Computed values

LiLaIn6 (space group P4/mmm); PBEsol (remark: doubtful: the k-mesh, or the interpolation on it, may be too coarse; without LO-TO splitting); highest zone-center phonon 220 cm⁻¹
Sc2InN3 (space group Immm); PBEsol; calculated band gap 1.09 eV
In2Se (space group I4/mmm); SevenNet-l3i5 (machine-learned potential) (remark: doubtful: it relaxed to a cell whose proportions differ from the given one's by over 8%); volume 34.7 Å³ per atom
SnZnSSe, nanosheet; PW91 (remark: doubtful); electron affinity 4.70 eV
Gd4Pd3Bi8 (space group P-4m2); PBE+U; volume 27.4 Å³ per atom
VPtTe4 (space group P2/m), +6.75% shear strain between [100] and [010]; optB88-vdW; density of states within about 0.2 eV of the Fermi level 0.621 states/eV per atom; spin polarisation near the Fermi level 49.69 %; largest spin moment on one atom 1.837 μB
Ni2CuSn (space group R3m), (0001) plane strained biaxially by -1%; PBEsol; strain normal to the (0001) plane 0.850 %
PbSiP2 (space group P3m1), (0001) plane strained biaxially by -1.6%; SevenNet-l3i5+D3(BJ) (machine-learned potential); energy relative to the unstrained cell 2.767 meV/atom; mean in-plane stress, positive in tension -1.112 GPa
HfPtSe4 (space group P2/m); rev-vdW-DF2; volume 23.7 Å³ per atom
Zr2Ni (space group I4/mcm), at a pressure of 2 GPa; PBEsol; volume 17.4 Å³ per atom; vs observed: Zr2Ni (I4/mcm) at ambient pressure: volume = 18.32 Å³/atom (diffraction)
Pd4Au3Ag (space group C2/m), +3% biaxial strain in the (100) plane, other dimensions held; PBE; mean distance to the nearest neighbour 2.886 Å; shortest distance from Pd to its first shell of neighbours 2.873 Å; longest distance from Pd to its first shell of neighbours 2.948 Å
ordered ZnS0.5Se0.5 (space group Pmn21); PBE+D3(BJ); calculated smallest direct gap 1.583 eV
Pt2Al3 (space group P-3m1), at a pressure of 16 GPa; PBE; lattice constant a 4.115 Å; lattice constant c 5.098 Å; density 10.46 g/cm³; mean distance to the nearest neighbour 2.457 Å; shortest distance from Pt to its first shell of neighbours 2.441 Å; longest distance from Pt to its first shell of neighbours 2.917 Å; vs observed: Pt2Al3 (Ni2Al3 type, P-3m1) at ambient pressure: a = 4.208, c = 5.172 Å; Pt2Al3 (phase not stated) at ambient pressure: density = 9.862 g/cm³ (phase stable below 1794 K, X-ray)
KSrNbPO6 (space group F-43m); MACE-MPA-0 (machine-learned potential); formation energy -2.34 eV per atom
ordered Ge0.25Si0.75O2 (space group Immm), at a pressure of 8 GPa; PBEsol (remark: without LO-TO splitting); highest zone-center phonon 939 cm⁻¹
ordered Nb0.5Ta0.5C (space group P4/mmm); PET-OMat-S (machine-learned potential); elastic constant C44 130.4 GPa; Poisson's ratio (Hill average) 0.266; longitudinal speed of sound in a polycrystal 6.921 km/s; transverse speed of sound in a polycrystal 3.910 km/s; elastic Debye temperature 576.6 K
lanthanum scandate (space group P3m1); MACE-MPA-0 (machine-learned potential) (remark: doubtful: the cell is unstable against strain in DFT); elastic constant C11 152.1 GPa; elastic constant C12 132.8 GPa; elastic constant C13 61.97 GPa; elastic constant C33 117.4 GPa; elastic constant C44 45.20 GPa
B6PSb5 (space group P3m1); HSE06@PBE; calculated band gap 1.06 eV
MgCdNF (space group P3m1); rSCAN; calculated band gap 0.00 eV
Pd3Cd3Bi2 (space group Pm); PBE; density of states at the Fermi level 0.474 states/eV per atom
InGa2N3 (space group R3), (0001) plane strained biaxially by -1.2%; PBE; calculated band gap 0.71 eV
MnFeCo6 (space group P4/mmm); PBEsol (remark: doubtful); volume 10.4 Å³ per atom
B2 MgPd, +3% strain applied along the [001] axis; AM05 (remark: doubtful); energy relative to the unstrained cell -1.870 meV/atom
TaTiN2 (space group Imm2); rSCAN; density of states within about 0.2 eV of the Fermi level 0.622 states/eV per atom